- PdAgZn2 (110) surface [Fm-3m, #225], 6.5 Å film: MACE-MPA-0 (machine-learned potential) surface energy σ 0.91 J/m2
- Hf3Zr3VBi2 [P31m, #157], Ta on the Zr site (Ta(Zr)), 1 in 9: r²SCAN ΔE_sub 1.53 eV
- CsCl-type SmTl, neutral missing Tl atom (V(Tl)), 32-atom cell: GGA-PBEsol electronic density of states near the Fermi level (within about 0.4 eV) 4.372 states/eV per atom, electron spin polarization in an energy window around E_F 85.64 %, max. atomic spin moment m_s 5.761 Bohr magnetons
- Al2MnWO8 [Cmmm], Cd substituting for Al, 1 in 4: r²SCAN cell parameter a 6.272 Å, lattice parameter b 6.655 Å, unit cell dimension c 5.853 Å, ⟨d⟩ from the doped site to its 6 NNs 2.154 Å, atomic volume change ΔΩ/Ω_0 6.032 %
- CaBi2O4 [Fdd2, #43]: HSE06 calculated direct band gap 2.255 eV
- Zn2CdTe3 [Cmc21, #36], neutral Cd on the Zn site (Cd(Zn)), 36-atom cell, from the pure elements: LDA (remark: doubtful: it includes the strain energy of another functional's geometry) formation energy 0.02 eV
- L21 TiCo2Sn (110) surface, 8.5 Å film: GGA-PBEsol magnetic moment per atom 0.16 μB per atom
- InSn3 [P63/mmc], (0001) surface, 10.9 Å film: r²SCAN surface energy σ 0.31 J/m2
- AsP [P21/m, #11], isolated sheet, 1 layer: HSE06+BSE binding energy E_b of the lowest-energy direct exciton 0.702 eV, optical gap (lowest bright exciton) 1.674 eV
- copper indium sulfide (CuInS2) [Pnma, #62]: SOGGA (remark: doubtful: it includes the strain energy of another functional's geometry) heat of formation -0.43 eV atom⁻¹; vs experiment: CuInS2 (I-42d): formation enthalpy = -222 kJ/mol, or -0.574 eV per atom (give or take 0.034, from 902 to 1,110 K, by Knudsen-cell mass spectrometry)
- Ba3Sr [C2/m, #12]: SCAN+rVV10 (remark: doubtful: it includes the strain energy of another functional's geometry) heat of formation 0.03 eV atom⁻¹
- Mg2ZnO3 [P-3m1], Ag substituting for Zn, 1 in 4: PET-OMat-S (machine-learned potential) ΔE_sub 3.49 eV
- Al2PAs (110) surface [I-42d, #122], 7.9 Å film: r2SCAN+D3(BJ)-ATM (remark: doubtful: it includes the strain energy of another functional's geometry) surface energy σ 1.05 J/m2
- Fe5Pt3Pd2 [P4/mmm, #123]: r²SCAN v_t (polycrystal) 2.583 km s⁻¹, Debye temperature from elastic constants 358.3 K
- W2SiC [Pmm2, #25]: rev-vdW-DF2 calculated VBM–CBM gap 0.00 eV
- ScZr9In2 [P4/mmm, #123], neutral Zr on the In site (Zr(In)), 24-atom cell: rSCAN electronic density of states near the Fermi level (within about 0.4 eV) 1.180 states/eV per atom
- Au5Ag6Zn (001) surface [Immm, #71], 18.1 Å film: HSE06 (remark: doubtful: the k-mesh, or the interpolation on it, may be too coarse) E_vac − E_F 4.45 eV
- TaAu5 (110) surface [C2/m, #12], 5.6 Å film: PET-OMAD-S (machine-learned potential) surface energy σ 1.45 J/m2
- Sc2BiTe [C2/m]: PET-MAD-S 1.6 (machine-learned potential) modulus of rigidity (Hill average) 33.24 GPa, Young's modulus (Voigt–Reuss–Hill average) 84.00 GPa, VRH Poisson's ratio 0.263, polycrystalline longitudinal sound velocity 3.924 km s⁻¹, v_t (polycrystal) 2.224 km s⁻¹, Debye temperature from elastic constants 247.4 K
- Cd4Zn3S5Te2 [R3m, #160], neutral Te on the Cd site (Te(Cd)) (site 2 of 4), 42-atom cell, from the pure elements: HSE06 (remark: doubtful: it includes the strain energy of another functional's geometry) formation energy 3.34 eV
- Hf2WSi2 [P4/mbm, #127]: r²SCAN mean atomic volume 16.5 Å³/atom
- CrB-type HfAl: vdW-DF-cx (remark: doubtful: it includes the strain energy of another functional's geometry) heat of formation -0.40 eV atom⁻¹; vs experiment: formation enthalpy = -79.79 kJ/mol (direct synthesis calorimetry)
- YAgPb2S4 [P2/m, #10]: MACE-MPA-0 (machine-learned potential) heat of formation -0.88 eV atom⁻¹
- CdHg2Zn2Se5 [R3m, #160]: GGA-PBEsol C44 15.83 GPa, VRH Poisson's ratio 0.354, polycrystalline longitudinal sound velocity 3.452 km s⁻¹, v_t (polycrystal) 1.642 km s⁻¹, Debye temperature from elastic constants 185.6 K